Calculated properties

ordered Al0.5Ga0.5Te (P4/nmm), (001) plane strained biaxially by -1.5%, remaining dimensions unchanged | HSE06 | calculated bandgap energy 0.00 eV
CrFeH (Pmma) | HSE06 | calculated bandgap energy 0.00 eV
PrRuSi (P4/nmm) | HISS | calculated bandgap energy 0.00 eV
ordered Cs0.5K2.5P (P3m1) | revPBE0 | calculated bandgap energy 1.45 eV
LaFeO3 (Pnma) | r²SCAN | calculated bandgap energy 0.00 eV
C4H9N7 (P21/m), at 8 GPa | HSEsol | calculated bandgap energy 5.65 eV
Pb4Sb6S13 (P1), under 1.5 GPa | HISS+SOC | calculated bandgap energy 1.57 eV
NaAu3MnTe4 (P-43m), on the lattice of NaAu3TiTe4 | HSE06 | calculated bandgap energy 0.00 eV
NaLaIn2I6 (R3) | HSE06 | calculated bandgap energy 3.42 eV
La2Fe2O3S2 (I4/mmm), ε = +2.4% along [110], all other strain components zero | PBEsol | calculated bandgap energy 0.00 eV
La2Li3AlGa4 (P-4m2) | PBEsol | calculated bandgap energy 0.00 eV
Cs2SiH6 (Fm-3m), under uniaxial strain of -2% in the [001] direction | M08-SO | calculated bandgap energy 5.08 eV
Sr4Te3 (R-3m), -0.8% uniaxial strain along [1-100] | HSE06 | calculated bandgap energy 0.00 eV
CoPd2PtTe6 (R-3) | HSE06 | calculated bandgap energy 0.00 eV
cobalt digermanide (CoGe2) (P4_2/mnm), biaxially strained by +2% in the (001) plane | r²SCAN | calculated bandgap energy 0.00 eV; vs measured: unstrained CoGe2 (phase not stated): band gap = 0 eV (metallic, no gap)
Y2TaN3O (Immm) | LAK | calculated bandgap energy 0.87 eV
BeCaO2 (I-42d) | HSE06 | calculated bandgap energy 6.70 eV
In3VO7 (R3m) | r²SCAN | calculated bandgap energy 3.16 eV
BaLa2MgS5 (I4/mcm), under uniaxial strain of +2% in the [110] direction | HSE06 | calculated bandgap energy 2.34 eV
C6H6N2OSe2 (P2_1) | HSE06+D3(BJ) | calculated bandgap energy 1.93 eV
ordered PbHgS0.5Se1.5 (R3m) | HSE06 | calculated bandgap energy 0.77 eV
LT-TiPtGe, under uniaxial strain of -0.75% in the [110] direction | rSCAN | calculated bandgap energy 1.01 eV
ordered Hf0.25Zr0.75Se3 (Cm), ε = +3% along [010], all other strain components zero | rVV10 | calculated bandgap energy 0.39 eV
HfNi2Si2 (I4/mmm), under uniaxial strain of -0.75% in the [100] direction | vdW-DF2 | calculated bandgap energy 0.00 eV
K2TiBr4I2 (C2/m), under 1.5 GPa | HSE06 | calculated bandgap energy 2.26 eV
titanium monosilicide (TiSi) (Cmmm), under uniaxial strain of +1.5% in the [001] direction | SG4 | calculated bandgap energy 0.00 eV; vs measured: unstrained TiSi (Pnma): band gap = 0 eV (metallic, no gap)
cobalt monoboride (CoB) (I4_1/amd), biaxially strained by +1% in the (001) plane | HSE06 | calculated bandgap energy 0.00 eV; vs measured: unstrained CoB (Pnma): band gap = 0 eV (a metal, no gap)
Ag2UF6 (P-62m) | GAM | calculated bandgap energy 0.31 eV
ordered Mg0.5Zn0.5Ge0.5Si0.5As2 (I-4), under uniaxial strain of +2.4% in the [110] direction | PBEsol | calculated bandgap energy 0.73 eV
TaNb (I41/amd) | LDA | calculated bandgap energy 0.00 eV
HfTiNi (Pnma) | HSE12s | calculated bandgap energy 0.00 eV
ordered Sn0.4Ge0.6Se (Immm), biaxially strained by -1.5% in the (001) plane | LDA | calculated bandgap energy 0.00 eV; vs measured: Sn0.4Ge0.6Se (Pnma): band gap = 1.05 eV (nanostructure, diffuse reflectance)